At the HSE06@PBE level, GaN (gallium(III) nitride) shows a calculated lowest direct bandgap of 3.148 eV. In experiments on it, the band gap is 3.4 eV (wurtzite, optical).
According to HSE, Ga2SeS [P-6m2] has a calculated lowest direct bandgap of 1.982 eV.
At the GGA-PBE level, KNbO₂S [No. 99] shows a calculated lowest direct bandgap of 1.723 eV.
At the HSE level, Cd2HgSTe2 [Imm2] shows a calculated lowest direct bandgap of 0.659 eV.
According to LDA, CsGaS₂-mC16 (+2.4% biaxial strain in the (001) plane, other dimensions held) has a calculated lowest direct bandgap of 2.590 eV.
At the HSEsol level, chalcopyrite copper gallium selenide [No. 122] (+1% uniaxial strain along [110], other dimensions held) shows a calculated lowest direct bandgap of 1.214 eV. Experiment gives unstrained CuGaSe2 (chalcopyrite, I-42d) a band gap of 1.67 eV.
According to HSE06@PBE, Ag2ZrWS6 [R3] has a calculated lowest direct bandgap of 1.412 eV.
At the GGA-PBEsol level, a nanosheet of ScInSb₂Se₆ shows a calculated lowest direct bandgap of 1.100 eV.
At the SCAN level, ScInGaN₃ [No. 44] (-2.4% biaxial strain in the (001) plane) shows a calculated lowest direct bandgap of 1.732 eV.
At the HSE06+SOC level, trigonal Te [P3121] (+2.4% biaxial strain in the (0001) plane, other dimensions held) (remark: doubtful: the step to a band edge, which was taken from another method's bands, may not hold here) shows a calculated lowest direct bandgap of 0.282 eV. In experiments on unstrained Te (hexagonal, P3121), the band gap is 0.33 eV.
At the GGA-PBEsol level, SnGe₂S₃ [No. 8] (remark: doubtful: it relaxed to a cell whose proportions differ from the given one's by over 8%) shows a calculated lowest direct bandgap of 0.837 eV.
According to optB86b-vdW, ZrPtS₂Se₂ [No. 6] (on the lattice of TiPtS2Se2) has a calculated lowest direct bandgap of 0.420 eV.
According to GW (G₀W₀@LDA), oldhamite (calcium sulphide) (+1.5% biaxial strain in the (001) plane, other dimensions held) has a calculated lowest direct bandgap of 5.140 eV. Experimentally, unstrained CaS (Fm-3m) has a smallest direct gap of 5.3 eV.
At the r²SCAN level, BiNbO₄ (bismuth niobate) [No. 65] shows a calculated lowest direct bandgap of 1.569 eV. Experiment gives BiNbO4 (P-1) an optical gap of 3.36 eV (at an unstated temperature, by diffuse reflectance, on a polycrystal).
At the HSE06@PBE level, MgZnS2 [Cm] shows a calculated lowest direct bandgap of 3.928 eV.
According to HSE06@PBE, CdZnSe₂ [No. 156] has a calculated lowest direct bandgap of 1.447 eV. As measured, CdZnSe2 (alloy, F-43m) has a band gap of 2.1 eV (experimental value quoted from Adachi's 2009 compilation).
According to GFN1-xTB (tight binding), W₂Mo₂Se₇Te [No. 8] (remark: doubtful: it relaxed to a cell whose proportions differ from the given one's by over 8%) has a calculated lowest direct bandgap of 1.289 eV.
At the PBE0@PBE level, GeSi2O6 [C2] (+1.5% biaxial strain in the (001) plane, other dimensions held) shows a calculated lowest direct bandgap of 7.408 eV.
According to r²SCAN, In4P3As [I-42m] has a calculated lowest direct bandgap of 0.790 eV.
According to HSE, rock-salt NaBr [Fm-3m] (at 6 GPa) has a calculated lowest direct bandgap of 5.963 eV. Measurements on NaBr (NaCl structure, Fm-3m) at ambient pressure find a band gap of 7.5 eV.
According to GGA-PBEsol, rhombohedral BTO has a calculated lowest direct bandgap of 2.572 eV. When BaTiO3 (tetragonal, P4mm) is measured, the smallest direct gap is 3.05 eV (single crystal, 298 K, from k^2 extrapolation, optical absorption edge).
According to PBEsol+U, NaLaTi₂O₆ (sodium lanthanum titanate) [No. 65] has a calculated lowest direct bandgap of 2.498 eV.
At the GGA-PBEsol level, tetragonal Ruddlesden-Popper Sr₃Hf₂O₇ (at 6 GPa) shows a calculated lowest direct bandgap of 3.761 eV.
According to GW (G₀W₀@PBE), InAlO₃ [No. 155] has a calculated lowest direct bandgap of 4.590 eV.